First-principles data

ordered W0.5Mo0.5S2 in Pm, no. 6 by vdW-DF3-opt2 → barrier height for layer gliding 2.06 meV/Å^2
Pt5NiHf2 in Amm2, no. 38 by DFT-r2SCAN → V/N 15.6 Å3/atom
ordered Ga0.5Al1.5O3(100) in Cm, no. 8 by DFT-r2SCAN → E_surf 0.82 J/m²
SbO2F(100) in C2/c, no. 15 by DFT-r2SCAN → E_surf 0.59 J/m²
Co6PbF14 in R-3, no. 148 by r²SCAN+U → maximum on-site magnetic moment 2.68 μB, magnetisation μ0M 0.00 T, energy by which FM order is favored over the best competing order -9 meV per magnetic atom
IrRhP(102) in P4/nmm, no. 129 by DFT-r2SCAN → workfunction 4.71 eV
Na2Si7As6 in P21/m, no. 11 by r²SCAN+rVV10 → K0 35 GPa
Ir4LaSb12 in Im-3, no. 204 by r²SCAN+rVV10 → ΔEf -0.43 eV/atom
Cr6CuGd4O24 in P1, no. 1 by DFT-r2SCAN → V/N 12.5 Å3/atom
Al2Pd in I4/mmm, no. 139 by DFT-r2SCAN → ΔEf -0.59 eV/atom
chromium vanadate (CrVO4) in Imma, no. 74 by r²SCAN+U → maximum on-site magnetic moment 2.37 μB, magnetisation μ0M 0.00 T, energy by which FM order is favored over the best competing order -4 meV per magnetic atom [experiment: CrVO4 (Cmcm): ordered moment 2.1 μB (powder, for Cr, 4.2 K, low-resolution neutron diffraction)]
Mo2WO8 in C2/m, no. 12 by r²SCAN+U+rVV10 → shear modulus 34 GPa, elastic modulus (E) 78 GPa